First-principles data

[PBEsol] orthorhombic Ag5In3Sb4 (silver indium antimonide) (space group No. 25), (001) plane strained biaxially by +0.8%: density of states within about 0.4 eV of the Fermi energy = 0.379 states/eV per atom, strain-induced change in total energy = 0.672 meV atom⁻¹, average in-plane stress (tensile positive) = 0.544 GPa
[r2SCAN] rhombohedral Co2Ni3Si10 (cobalt nickel silicide) (space group No. 166): density of states within about 0.4 eV of the Fermi energy = 0.158 states/eV per atom
[PBE] Ba2CaTa3O9 (space group P4/mmm) (remark: doubtful): density of states within about 0.4 eV of the Fermi energy = 0.225 states/eV per atom
[PBEsol] Ba2FeMoO6 (space group I4/mmm): density of states within about 0.4 eV of the Fermi energy = 0.204 states/eV per atom, DOS spin polarization near E_F = -93.92 %, largest local magnetic moment (spin contribution) = 3.693 μ_B; vs experiment: ordered moment 0.38 μB (tetragonal double perovskite, for Fe, 290 K, at room temperature, not the low-temperature moment, neutron diffraction)
[r2SCAN] V5B2Si (space group I4/mcm), +2.4% uniaxial strain along [100], other dimensions held: density of states within about 0.4 eV of the Fermi energy = 0.447 states/eV per atom, axial stress under uniaxial loading (tensile positive) = 11.24 GPa
[PBE] orthorhombic Fe2CoPt intermetallic (space group No. 25), (001) plane strained biaxially by +1.6%, remaining dimensions unchanged: density of states within about 0.4 eV of the Fermi energy = 0.698 states/eV per atom, DOS spin polarization near E_F = -55.72 %, largest local magnetic moment (spin contribution) = 2.936 μ_B
[r2SCAN] orthorhombic NbWV2O8 (niobium tungsten vanadium oxide) (space group No. 35), FM state: density of states within about 0.4 eV of the Fermi energy = 0.272 states/eV per atom, DOS spin polarization near E_F = 29.35 %, largest local magnetic moment (spin contribution) = 1.682 μ_B
[PW91] trigonal Au3InSn4 intermetallic (space group No. 164): density of states within about 0.4 eV of the Fermi energy = 0.408 states/eV per atom
[r2SCAN+SOC] monoclinic Sn5Si7 (tin silicide) (space group No. 8), (001) plane strained biaxially by +1%: density of states within about 0.4 eV of the Fermi energy = 0.057 states/eV per atom
[r2SCAN] monoclinic NiCu3Sb3As5 (space group No. 6): density of states within about 0.4 eV of the Fermi energy = 0.423 states/eV per atom
[PBEsol] monoclinic ordered Hf0.375Ti0.625N (space group No. 10), (001) plane strained biaxially by +3%, remaining dimensions unchanged: density of states within about 0.4 eV of the Fermi energy = 0.415 states/eV per atom, strain-induced change in total energy = 34.60 meV atom⁻¹, average in-plane stress (tensile positive) = 17.39 GPa
[PBEsol] nichromite (Cr2NiO4), uniaxially strained by -2.25% along [001]: density of states within about 0.4 eV of the Fermi energy = 0.511 states/eV per atom, DOS spin polarization near E_F = 97.34 %, largest local magnetic moment (spin contribution) = 2.238 μ_B, strain-induced change in total energy = 1.318 meV atom⁻¹, axial stress under uniaxial loading (tensile positive) = -2.039 GPa; vs experiment: unstrained Cr2NiO4 (Fddd): ordered moment 1.83 μB (for Ni, 2 K, neutron powder diffraction)